| crystal | space group | system | functional | cell volume per atom [Å^3/atom] | measured |
|---|---|---|---|---|---|
| AlGa₂P₃ | P3m1, No. 156 | biaxial ε_∥ = -1%, (0001) plane | CHGNet 0.3.0 (machine-learned potential) | 20.7 | - |
| AlNb₈ | Fmmm, No. 69 | - | r²SCAN | 17.8 | - |
| CdZn4Se4Te | Imm2 | at 0.5 GPa | r²SCAN | 24.8 | - |
| Cd₅PbSe₆ | R3, No. 146 | - | SevenNet-0 (machine-learned potential) | 31.4 | - |
| chalcopyrite CdGeP₂ | - | - | rev-vdW-DF2 | 23.2 | volume 22.15 Å³/atom (diffraction) |
| YTiPdCu | F-43m | - | r2SCAN+D3(BJ)-ATM | 18.1 | - |
| AlGa₅N₆ | Pmm2, No. 25 | - | GGA-PBEsol | 11.2 | - |
| BeCd₄MgSe₂Te₄ | C2, No. 5 | +1% strain applied along the [010] axis | GGA-PBEsol | 29.5 | - |